Calculated properties

MnB2 in Cmmm / r2SCAN (remark: not the ground state) / electronic density of states near the Fermi level (within about 0.4 eV) 0.406 states/eV per atom / spin polarization P close to the Fermi level 43.91 % / maximum local spin moment 2.916 μ_B; vs experimental value: MnB2 (P6/mmm): ordered moment = 2.6 μB (for Mn, by neutron diffraction)
Fe4CoNiB4 in C2/m / MGGAC / electronic density of states near the Fermi level (within about 0.4 eV) 0.516 states/eV per atom / spin polarization P close to the Fermi level -46.38 % / maximum local spin moment 2.591 μ_B
ordered Ba0.25Sr0.25Ca0.5NiSi in I4mm / rSCAN / electronic density of states near the Fermi level (within about 0.4 eV) 0.654 states/eV per atom
HfV2InC in P4/mmm / PBEsol / electronic density of states near the Fermi level (within about 0.4 eV) 0.864 states/eV per atom / maximum zone-centre phonon frequency ω_max of the modelled cell 668.2 cm-1
KBaSrLa3Ca6 in I4mm / HSE06 / electronic density of states near the Fermi level (within about 0.4 eV) 1.098 states/eV per atom / ΔH_mix relative to Ba2SrLa3Ca6 (I4mm) and K2SrLa3Ca6 (I4mm) 12.46 meV atom⁻¹
Fe2Al in P-3m1 / HSE06 / electronic density of states near the Fermi level (within about 0.4 eV) 0.285 states/eV per atom / spin polarization P close to the Fermi level -11.28 % / maximum local spin moment 2.884 μ_B
CrTiAs2 in P-3m1 / r2SCAN+rVV10 / electronic density of states near the Fermi level (within about 0.4 eV) 0.536 states/eV per atom / maximum local spin moment 2.990 μ_B
Zr2Ta2SiGe in Imma, +2% biaxial strain in the (001) plane / HSE06 / electronic density of states near the Fermi level (within about 0.4 eV) 0.352 states/eV per atom / strain energy 16.62 meV atom⁻¹ / half-trace of the in-plane stress tensor (compression negative) 6.883 GPa
Cu2ZnSnSe2S2 in Cmm2 / r2SCAN / electronic density of states near the Fermi level (within about 0.4 eV) 0.151 states/eV per atom / maximum zone-centre phonon frequency ω_max of the modelled cell 306.6 cm-1 / ΔH_mix relative to Cu2ZnSnS4 (P-42m) and Cu2ZnSnSe4 (P-42m) 6.620 meV atom⁻¹
Hf2TiPt9 in P-3m1, under biaxial strain of -0.75% in the (0001) plane / HSE06 / electronic density of states near the Fermi level (within about 0.4 eV) 0.281 states/eV per atom / strain energy 2.781 meV atom⁻¹ / half-trace of the in-plane stress tensor (compression negative) -3.850 GPa
cubic MgTi2O4, under biaxial strain of +1% in the (110) plane / PBEsol / electronic density of states near the Fermi level (within about 0.4 eV) 0.583 states/eV per atom / strain energy 1.736 meV atom⁻¹ / half-trace of the in-plane stress tensor (compression negative) 2.589 GPa
ordered La3Al1.5Ga0.5Ge in C2 / HSE03 / electronic density of states near the Fermi level (within about 0.4 eV) 0.760 states/eV per atom / ΔH_mix relative to La2AlGa (Amm2) and La2AlGe (Amm2) -3.719 meV atom⁻¹
Ni2Ga2Ge in C2/m / r2SCAN / electronic density of states near the Fermi level (within about 0.4 eV) 0.289 states/eV per atom
HfZrTi8Mn2 in P-1 / r2SCAN / electronic density of states near the Fermi level (within about 0.4 eV) 0.860 states/eV per atom / maximum zone-centre phonon frequency ω_max of the modelled cell 295.0 cm-1 / ΔH_mix relative to ZrTi4Mn (C2/m) and HfTi4Mn (C2/m) 0.049 meV atom⁻¹
Y3AlO in Pm-3m / WC / electronic density of states near the Fermi level (within about 0.4 eV) 0.598 states/eV per atom
Y6PO12 in R-3 / HSE06 / electronic density of states near the Fermi level (within about 0.4 eV) 0.335 states/eV per atom